Computed values

Formula  Symmetry  Case  Theory  Remark  Result  expt.
Al1 As4 Ga6 P3  R3m  -  GFN1-xTB (tight binding)  -  polycrystalline shear modulus in the Voigt-Reuss-Hill approximation 33.45 GPa; Young's modulus (Voigt–Reuss–Hill average) 85.18 GPa; C11 113.3 GPa; C12 40.86 GPa; C13 33.97 GPa; C33 119.5 GPa  -
Lu2 Mg1 O4  I4/mmm  same cell size and shape as MgSc₂O₄  GGA-PBE  -  average electron effective mass 0.37 m_0  -
C2 Si1 Ti1  P3m1  -  r2SCAN+rVV10  doubtful  average electron effective mass 0.29 m_0  -
Br2 Ca1 I1 Rb1  Pmma  -2.4% [001] uniaxial strain  PET-OMat-S+D3(BJ) (machine-learned potential)  -  energy difference ΔE with respect to the unstrained lattice 1.679 meV atom⁻¹; stress along the uniaxial loading direction (positive for tension) -0.560 GPa  -
InGa2Al3N6  P3m1  -  HSE06@PBE  -  calculated band gap E_g 2.4 eV  -
LiCl (lithium chloride)  I4/mmm  -  rev-vdW-DF2  -  softest optical mode frequency at q = 0 (negative if unstable) 103.0 cm-1  -
Ba1 O2 S2 Sr1 Zn2  Amm2  biaxially strained by -2.25% in the (001) plane  PET-OMat-S+D3(BJ) (machine-learned potential)  -  volume 18 Å³/atom  -
SiO₂ (silica)  C222₁  -4.5% (100) biaxial strain, out-of-plane dimension fixed  Vashishta (force field)  -  energy difference ΔE with respect to the unstrained lattice 14.30 meV atom⁻¹; average in-plane stress (σ_xx + σ_yy)/2 (tensile > 0) -3.901 GPa  -
CsAu3O2  P-3m1  -  PBE+D3  -  directionally averaged hole effective mass (harmonic mean) 0.637 m_0  -
Al1 Cu2 Ga1 O4  P-3m1  biaxially strained by +3.6% in the (10-10) plane  MACE-MPA-0 (machine-learned potential)  without LO-TO splitting  top zone-centre optical mode 650 cm-1  -
Rb2PdAgF6  Fm-3m  -  GGA-PBEsol  -  N(E) within ~0.2 eV of E_F 0.372 states/eV per atom  -
1T-platinum diselenide  P-3m1  biaxially strained by +0.5% in the (0001) plane  PBE+D3(BJ)  -  volume 20 Å³/atom  unstrained PtSe2 (P-3m1): volume 20.18 Å³/atom (diffraction)
Mg2Zn3O5  Cm  -1.5% biaxial strain in the (001) plane, other dimensions held  AM05  doubtful  directionally averaged hole effective mass (harmonic mean) 0.745 m_0  -
BP (boron phosphide)  P6₃mc  same cell size and shape as BAs  HSE  -  calculated lowest direct bandgap 3.421 eV  BP (F-43m): smallest direct gap 4.25 eV (film, photo- and electroreflectance)
N7 Nb1 Zr6  R-3m  biaxially strained by -0.5% in the (0001) plane  MACE-MPA-0 (machine-learned potential)  -  volume 12 Å³/atom  -
KMnO2  I-42d  -  GGA-PBE  -  formation energy per atom -1.6 eV atom⁻¹  -